Computed values

crystal; space group; case; functional; volume [Å³/atom]; measured
fcc K; -; -; PBEsol; 71.1; K (Im-3m): volume = 71.77 Å³/atom (66 K, diffraction)
wurtzite AlN; P63mc; +1.2% biaxial strain in the (0001) plane; PET-OMAD-S (machine-learned potential); 10.6; unstrained AlN (P63mc): volume = 10.43 Å³/atom (diffraction)
chalcopyrite LiGaSe₂; -; -; PBEsol; 23.0; LiGaSe2 (Pna21): volume = 22.98 Å³/atom (diffraction)
LaIn₃; Pm3̄m, No. 221; -; MACE-MPA-0 (machine-learned potential); 27.5; -
wurtzite SiC; -; -; PBEsol; 10.3; volume = 10.34 Å³/atom (diffraction)
hcp Ru; -; -; PBEsol; 13.3; volume = 13.57 Å³/atom (diffraction)
MgZnO₂; R3̄m, No. 166; -; LDA+U; 8.7; -
In2PAs; P-4m2; -; PBE; 27.9; -